Mg₃ZnAl(1 1 0) surface (C2/m) (8.3 Å film) was studied in DFT-LDA, where its calculated energy band gap equals 0.0 eV.

Ga4BiSb3S8 (R-3m) was studied in HSE06 hybrid DFT (remark: doubtful: it includes the strain energy of another functional's geometry), where its formation energy referenced to the R3̄m phases of GaBiS₂ and GaSbS₂ equals 2.558 meV per atom.

Ru substituting for Al in delafossite AgAlO2 (R-3m) (1 in 7) was studied in DD-r²SCANH, where its calculated maximum bandgap in the neighbourhood of the Fermi energy equals 2.212 eV, its calculated energy gap between occupied and unoccupied states equals 2.212 eV, its net spin magnetic moment per cell equals 1 μB and its maximum atom-resolved spin moment equals 0.877 μB. When undoped AgAlO2 (3-layer polytype, R-3m) is measured, the band gap is 3.2 eV (powder, diffuse reflectance).

Neutral Va_{Sn} (site 3 of 3) in AuCu₆Sn₅ (P6̄m2) (36-atom cell) was studied in r²SCAN+rVV10, where its D(E) averaged from about 0.4 eV below to about 0.4 eV above E_F equals 0.353 states/eV per atom.

Within HSE06 hybrid DFT, Ge substituting for Si in Zr3C2Si (P63/mmc) (1 in 8) is found to have a D(E) averaged from about 0.4 eV below to about 0.4 eV above E_F of 0.242 states/eV per atom.

Within DFT (PBEsol), CoPt₃Cu₂ (Pmm2) (remark: without LO-TO splitting) is found to have a highest Γ-point phonon frequency of 251 1/cm.

Within r2SCAN meta-GGA, Bi_{Te} (site 1 of 3) in Ca₆SeTe₅ (C2/m) (1 in 20) is found to have a net spin magnetic moment per cell of 1 μB and a maximum atom-resolved spin moment of 0.453 μB.

ZnSnAsSb (Cc) was studied in DFT-LDA (remark: doubtful: it includes the strain energy of another functional's geometry), where its enthalpy of formation equals 0.0 eV atom⁻¹.

Within PET-OMat-S+D3(BJ) (machine-learned potential), Na₂PtS₂ (Immm) (remark: without LO-TO splitting) is found to have a highest Γ-point phonon frequency of 354 1/cm.

Nb₄VMn₅(1 0 1) surface (P4/mmm) (8.8 Å film) was studied in r2SCAN meta-GGA, where its workfunction equals 3.7 eV.

Ta₃W₂Ru(1 1 0) surface (P4/mmm) (6.8 Å film) was studied in HSE06 hybrid DFT, where its workfunction equals 4.8 eV.

Ag₃Ga₂Al₆ (R3̄m) was studied in r2SCAN meta-GGA (remark: doubtful), where its D(E) averaged from about 0.4 eV below to about 0.4 eV above E_F equals 0.310 states/eV per atom.